Computed values

In the lab, LuTaO4 (P2/c) shows a volume of 11.92 Å³/atom (diffraction). Calculations on LuTaO4 in Pc with LDA yield a volume of 11.6 Å³/atom.

As measured, unstrained GeO2 (rutile, P42/mnm) has a band gap of 4.68 eV. With r²SCAN, we obtain for rutile GeO2 in P42/mnm (+2% biaxial strain in the (100) plane) a calculated smallest direct gap of 2.077 eV.

Calculations on NiAs-type RhBi in No. 194 with GGA-PBEsol yield a density of states at the Fermi level of 0.688 states/eV per atom and a mean Fermi velocity of 5.967 10⁵ m/s.

Measurements on unstrained BaTiO3 (Pm-3m) find a volume of 13.14 Å³/atom (298 K, diffraction). With GGA-PBEsol, we obtain for cubic BaTiO₃ in No. 221 (under biaxial strain of +1.2% in the (001) plane) a volume of 12.7 Å³/atom.

With GGA-PBEsol, we obtain for Mg2TiZrO6 in R3 a density of 4.347 g/cm³, a mean distance to the nearest neighbour of 1.969 Å, a lattice constant a of 5.194 Å, a lattice constant c of 13.91 Å and a mean distance from the Zr site to its 6 nearest neighbours of 2.106 Å.

With r²SCAN, we obtain for tetragonal V₂O₅ in No. 139 (pressure: 1.5 GPa) a density of states within about 0.2 eV of the Fermi level of 0.257 states/eV per atom.

With PET-OMAD-S (machine-learned potential), we obtain for monoclinic Nb₃MoSi₈ in No. 10 an energy of formation of -0.56 eV/atom.

With GGA-PBE, we obtain for trigonal ScAlAs₂ in No. 156 (remark: doubtful) a hole mass (harmonic mean over directions) of 0.491 m_e.

Calculations on tetragonal La₂FeAlO₆ in No. 123 (pressure: 10 GPa) with GGA-PBE yield a volume of 10.8 Å³/atom.

With GGA-PBEsol, we obtain for tetragonal CsPbIBr₂ in No. 123 a volume of 43.6 Å³/atom.

With r2SCAN+rVV10, we obtain for C15 HfNi₂ in No. 227 a calculated band gap of 0.00 eV.

With LDA, we obtain for orthorhombic MnFeCo₃Pt₃ in No. 47 a density of 15.03 g/cm³, a mean distance to the nearest neighbour of 2.522 Å, a lattice constant a of 3.617 Å, a lattice constant b of 3.636 Å, a lattice constant c of 7.332 Å and a mean distance from the Pt site to its 12 nearest neighbours of 2.589 Å.